DFT results

Within vdW-DF-C09, Ti4VN4 (001) (I4/m, no. 87) (thickness t = 8.4 Å) is found to have an electronic DOS in a window of about ±0.2 eV centered on the Fermi energy of 0.500 states/eV per atom. Within DFT (PBEsol), YTaN2 (R-3m) is found to have an electronic DOS in a window of about ±0.4 eV centered on the Fermi energy of 0.326 states/eV per atom. Neutral O_i in ordered Cd0.875Zn0.125Se0.625Te0.375 (P3m1, no. 156) (cell size N_atoms = 48) was studied in HISS, where its computed widest DOS gap near the Fermi level E_F equals 1.366 eV and its computed occupied-unoccupied gap equals 1.366 eV. Within HSE06 hybrid DFT, Ti substituting for Nb in Nb4Co5Sb5 (I-4) (1 in 8) (remark: doubtful) is found to have a net magnetic moment of the simulation cell (spin only) of 0.000 μ_B and a maximum spin magnetic moment on a single atom of 0.002 μ_B. Within r2SCAN meta-GGA, a neutral Hf-on-V antisite (site 2 of 3) in HfNb2V3N6 (P3m1) (48-atom cell) is found to have a mean radial shift ⟨Δr⟩ of the defect's first neighbours (negative if inward) of 0.074 Å and a max. displacement of host atoms of 0.080 Å. Sc4ZrN5 (Immm) was studied in DFT (PBEsol), where its mean atomic volume equals 11.2 A^3/atom. Ba5Bi2P (P-1, no. 2) was studied in r2SCAN meta-GGA, where its lattice parameter along the a axis equals 8.128 Å, its lattice parameter b equals 9.285 Å and its unit-cell edge length c equals 10.35 Å. Within DFT (PBEsol), Sr_Ba in BaRh3Ge2 (P6/mmm, no. 191) (1/6 substitution) is found to have an electronic DOS in a window of about ±0.4 eV centered on the Fermi energy of 0.364 states/eV per atom. Within r2SCAN meta-GGA, a neutral Au vacancy in SrLaAuSTe2 (Cmcm) (36-atom cell, from the pure elements) is found to have a defect formation energy of 0.46 eV. Within vdW-DF2, neutral Vac_N in In5N2PAs2 (Imm2, no. 44) (cell size N_atoms = 30) is found to have an electronic DOS in a window of about ±0.4 eV centered on the Fermi energy of 0.167 states/eV per atom. Within r2SCAN meta-GGA, Ag substituting for Cu in LaCu2O4 (I41/a) (1 in 8) is found to have a net magnetic moment of the simulation cell (spin only) of 4 μ_B. N_C (next to 2 Hf and 4 Zr) in Hf5Zr2C7 (I4/mmm, no. 139) (x_N = 7.14%) was studied in BEEF-vdW, where its electronic DOS in a window of about ±0.4 eV centered on the Fermi energy equals 0.143 states/eV per atom. Within HSE06 hybrid DFT, neutral Ge_i in CaPt4Ge2 (P4_2/mnm, no. 136) (28-atom simulation cell, with respect to the elemental phases) (remark: doubtful: it includes the strain energy of another functional's geometry) is found to have a defect formation energy of 2.06 eV. Within HSE12s, Nb2IrCo3 (P6_3/mmc, no. 194) is found to have a computed band gap of 0.00 eV. Within MACE-MPA-0 (machine-learned potential), ScZr5Rh6 (010) (Cmmm, no. 65) (thickness t = 13.8 Å) is found to have a specific surface energy of 1.42 J m-2. Within HSE06 hybrid DFT, Na2ZrSe3 (C2/m, no. 12) is found to have a computed band gap of 2.12 eV. hexagonal close-packed nickel was studied in AM05, where its electronic DOS in a window of about ±0.4 eV centered on the Fermi energy equals 1.680 states/eV per atom, its spin polarization around the Fermi energy equals -67.61 % and its maximum spin magnetic moment on a single atom equals 0.597 μ_B. In experiments on Ni (Fm-3m), the ordered moment is 0.62 μB (for Ni, neutron scattering). Within HSE06 hybrid DFT, GaSiO3 (11-20) (P-31m, no. 162) (thickness t = 9.4 Å) is found to have a specific surface energy of 1.19 J m-2. Within optB88-vdW, a nanosheet of hafnium disulfide (R-3m, no. 166) (2 ML) is found to have a computed band gap of 1.25 eV. In experiments on bulk HfS2 (C6), the band gap is 1.96 eV (indirect). Within r2SCAN meta-GGA, Ta8CuAuAlGa (P422, no. 89) is found to have an electronic DOS in a window of about ±0.4 eV centered on the Fermi energy of 0.612 states/eV per atom and a ΔH_mix relative to Ta8CuAuGa2 (P422) and Ta8CuAuAl2 (P422) of 10.62 meV atom⁻¹. lanthanum niobate (010) (Cmc2_1, no. 36) (thickness t = 14.6 Å) was studied in HSE06 hybrid DFT, where its electron affinity χ equals 2.67 eV. Within BEEF-vdW, Fe4Pt3Ni2 (C2/m, no. 12) (remark: doubtful: it includes the strain energy of another functional's geometry) is found to have a formation energy per atom of -0.13 eV per atom. Within DFT (PBEsol), Ti4SiC2Sb (P-6m2, no. 187) is found to have a mean atomic volume of 13.6 A^3/atom. Within DFT (PBEsol), HfTa3C2As2 (P3m1, no. 156) is found to have an electronic DOS in a window of about ±0.4 eV centered on the Fermi energy of 0.263 states/eV per atom. Ti2RhSi2 (100) (C2/m, no. 12) (thickness t = 8.6 Å) was studied in HSE06 hybrid DFT (remark: doubtful: it includes the strain energy of another functional's geometry), where its specific surface energy equals 2.25 J m-2. A neutral vanadium antisite on the molybdenum site (site 1 of 3) in VMo3Ge5Si3 (Pm, no. 6) (cell size N_atoms = 24) was studied in r2SCAN meta-GGA, where its electronic DOS in a window of about ±0.4 eV centered on the Fermi energy equals 0.339 states/eV per atom. TiNbMoAl (P4mm) was studied in r2SCAN meta-GGA, where its lattice parameter along the a axis equals 3.270 Å, its unit-cell edge length c equals 6.138 Å, its crystal density equals 6.673 g/cm³, its ⟨d_NN⟩ equals 2.748 Å and its minimum distance between any two atoms equals 2.722 Å. When TiNbMoAl (bcc, Im-3m) is measured, the density is 6.5 g/cm³. Within r2SCAN meta-GGA, Ti4CrAlC2 (11-20) (P-6m2, no. 187) (thickness t = 7.5 Å) (remark: doubtful: the cells may be in different spin or electronic states, so their differences needn't come from the stated change) is found to have a magnetic moment per atom of 0.08 μB per atom. Within PET-OMat-S (machine-learned potential), neutral Fe_Mn (4-fold site) in FeMn2S4 (Cm, no. 8) (28-atom simulation cell, with respect to the elemental phases) (remark: doubtful) is found to have a defect formation energy of 0.46 eV. Within rev-vdW-DF2, ordered TaSe0.25S2.75 (Pm, no. 6) is found to have a mean atomic volume of 18.9 A^3/atom. MnFe3Co (010) (Imm2, no. 44) (thickness t = 3.5 Å) was studied in HSEsol, where its vacuum work function equals 4.45 eV. Ta5W2 (0001) (R-3m, no. 166) (thickness t = 13.0 Å) was studied in HSE06 hybrid DFT, where its computed band gap equals 0.00 eV.